- Ti3Mo3Ge2Si [#189]: SevenNet-0 (machine-learned potential) bulk modulus 155 GPa
- BaSrMoWO8 [#119]: DFT-PBEsol bulk modulus 62 GPa
- Pd2PtSn4 intermetallic [#12]: MACE-MPA-0 (machine-learned potential) bulk modulus 93 GPa
- Ti2Ru4RhAl3 intermetallic [#99]: PET-OMat-S (machine-learned potential) bulk modulus 197 GPa
- PdSnSb2 [Cmmm]: DFT-PBEsol bulk modulus 73 GPa
- L12 ScAl3: DFT-r2SCAN bulk modulus 94 GPa; vs measured: bulk modulus = 91.5 GPa (L12 ordered cubic, 298 K)
- Sc3IrRh2Ga3 intermetallic [#189]: DFT-PBEsol bulk modulus 139 GPa
- Cs2Rb4OTe2 [#12]: DFT-PBEsol bulk modulus 15 GPa